DFT results

HSE gives Nb4V2Mo3 [P-3m1, trigonal] a theoretical E_g of 0.00 eV.
GGA-PBEsol predicts that Pd2Tl3 [P-3m1, trigonal] (ε_biax = -0.8% in the (10-10) plane) has a theoretical E_g of 0.00 eV.
HSE gives MgCdZnS3 [R3m] (+1% uniaxial strain along [11-20]) a theoretical E_g of 2.86 eV.
HSE predicts that GaTeH [P-1, triclinic] has a theoretical E_g of 1.63 eV.
mBJ predicts that GeBiO2I [I4mm, tetragonal] has a theoretical E_g of 2.69 eV.
HSE gives La4Ti3O12 [R-3] (+2.4% biaxial strain in the (11-20) plane, other dimensions held) a theoretical E_g of 4.54 eV. Experimentally, unstrained La4Ti3O12 (R-3) has a band gap of 3.9 eV (powder, diffuse reflectance).
PBEsol+D3(BJ) gives CdZn3Se3Te [R3m, rhombohedral] a theoretical E_g of 0.57 eV.
PBE0 gives Bi2S2Te [C2/m, monoclinic] (under uniaxial strain of -1.5% in the [100] direction) a theoretical E_g of 2.18 eV.
OFR2 gives TiGeSi [C2/m, monoclinic] (at the lattice parameters of MoGeSi) a theoretical E_g of 0.00 eV.
DD-RSH-CAM gives Al3PAsSb [C2221, orthorhombic] (at 3 GPa) a theoretical E_g of 1.78 eV.
PBEsol+DMFT predicts that Sc2Rh3In2 [R-3m, rhombohedral] has a theoretical E_g of 0.00 eV.
SCAN predicts that Sc2InAl3N6 [P-3m1, trigonal] has a theoretical E_g of 1.65 eV.